First-principles data

N12-SX run on rhombohedral cesium potassium hydride (Cs4KH5) [R-3m, no. 166], (11-20) slab, 6.5 Å film finished: CBM depth below vacuum = 0.8 eV
DFT (r2SCAN) run on orthorhombic strontium chromate (SrCrO4) [Imma, no. 74] finished: atomic volume = 15 A^3/atom; vs experiment: SrCrO4 (P21/c): volume = 14.26 Å³/atom (diffraction)
PET-MAD-S 1.6 (machine-learned potential) run on monoclinic Ba4PbAt4 [C2/m, no. 12] finished: E_form = -1.6 eV per atom
PET-OMAD-S (machine-learned potential) run on orthorhombic Hg4ZnSe4Te [Imm2, no. 44] (remark: without LO-TO splitting) finished: highest Γ-point phonon frequency = 191 cm-1